Calculated properties

At the r²SCAN+SOC level, the (100) orthorhombic ScTiIr surface in #62 (9.7 Å film) shows a workfunction of 2.95 eV.
At the DFT (r2SCAN) level, the (110) tetragonal V4Fe5Al surface in #123 (4.0 Å film) (remark: doubtful) shows a net magnetization of 0.33 μ_B/atom.
At the hybrid DFT (HSE06) level, a Se dopant on a S site (SeS) (next to 4 Bi) in monoclinic CsCuBi2S4 in #11 (1 in 16) (remark: doubtful: the cells may differ in a second way, such as a distortion that only some of them made, so their differences needn't come from the stated change) shows a ΔE_sub of -0.17 eV.
According to rev-vdW-DF2, a neutral Pt vacancy defect (VPt) in cubic PtZn3 in #221 (32-atom cell) has a near-Fermi-level density of states (DOS, window half-width ≈ 0.4 eV) of 0.314 states/eV per atom.
According to HISS, a (10-10) film of Sc3Pt2Ga3 (about 12 Å thick (on the ordered crystal's own axes), with Ni for the outermost Pt) has a workfunction of 3.46 eV.
According to hybrid DFT (HSE06), a Pb dopant on an In site (PbIn) (site 7 of 7) in monoclinic In7P2As4Sb in #8 (1 in 21) (remark: doubtful: it includes the strain energy of another functional's geometry) has a ΔE_sub of 1.43 eV.
According to hybrid DFT (HSE06), the (110) monoclinic Cs2Zn2STe2 surface in #12 (4.1 Å film) has a computed band-gap energy of 3.34 eV.
According to AM05, the (010) monoclinic CsMgTlTe2 surface in #12 (4.7 Å film) has an IP of 3.66 eV.
According to hybrid DFT (HSE06), the (110) surface of Ge2STe in P21/m (6.6 Å film) has a computed minimum direct band gap of 1.714 eV.
According to BEEF-vdW, the (001) monoclinic SrN surface in #12 (13.3 Å film) (remark: doubtful: it includes the strain energy of another functional's geometry) has a surface energy σ of 0.53 J m-2.
At the PBEsol+D3 level, ZnHg2Te3 in Cmc21 (remark: doubtful: it includes the strain energy of another functional's geometry) shows a mixing energy relative to ZnTe and HgTe in the P63mc structure of -7.639 meV atom⁻¹.
At the PET-OMat-S (machine-learned potential) level, Sc5In3C4S4 in Cm shows an E_form of -0.67 eV per atom.
At the DFT (r2SCAN) level, an In dopant on a Sn site (InSn) in tetragonal MgAg2Sn in #123 (1 in 8) (remark: doubtful) shows a ΔE_sub of -0.17 eV.
According to r²SCAN+SOC, the (311) Ag surface (15.9 Å film) has a computed band-gap energy of 0.00 eV. Experimentally, bulk Ag (Fm-3m) has a band gap of 0 eV (a metal, no gap).
At the WC level, La2PAs in P4/mmm (remark: doubtful: it includes the strain energy of another functional's geometry) shows an E_form of -1.57 eV per atom.
At the hybrid DFT (HSE06) level, the (100) orthorhombic GaAl2PAs2 surface in #71 (3.6 Å film) (remark: doubtful: this k-mesh is coarse for a metal) shows an IP of 5.28 eV.
According to MS0, Hf substituting for Sn (6-fold site) in Sn3O4 in P21/c (1 in 12) has a computed width of the largest electronic gap close to EF of 1.962 eV and a computed energy gap between occupied and unoccupied states of 1.962 eV. In experiments on Sn3O4 (P21/c), the band gap is 2.61 eV (nanostructure, diffuse reflectance).
At the hybrid DFT (HSE06) level, an Au dopant on an Ag site (AuAg) in hexagonal Sr7Ag3 in #186 (1 in 12) shows a ΔE_sub of -1.03 eV.
At the DFT (PBEsol) level, a Ge dopant on an Al site (GeAl) in monoclinic InAlTe3 in #9 (1 in 6) (remark: doubtful) shows a computed width of the largest electronic gap close to EF of 0.228 eV.
At the EAM (force field) level, tetragonal CoPtCu2 in #99 shows a K0 of 150 GPa.
According to SCAN, Sr6N2BiSb in Fm-3m has a mean atomic volume of 28.2 A^3/atom.
According to hybrid DFT (HSE06), the (100) tetragonal SrPdMnGe2 surface in #119 (4.3 Å film) (remark: doubtful: it includes the strain energy of another functional's geometry) has a surface energy σ of 0.99 J m-2.
At the DFT (r2SCAN) level, Hg4N2ICl in P63/mmc shows a mixing energy relative to Hg2NCl and Hg2NI in the P63/mmc structure of -3.078 meV atom⁻¹.
At the hybrid DFT (HSE06) level, a C dopant on a N site (CN) in NbO-type MoN (1 in 12) shows a ΔE_sub of 2.32 eV.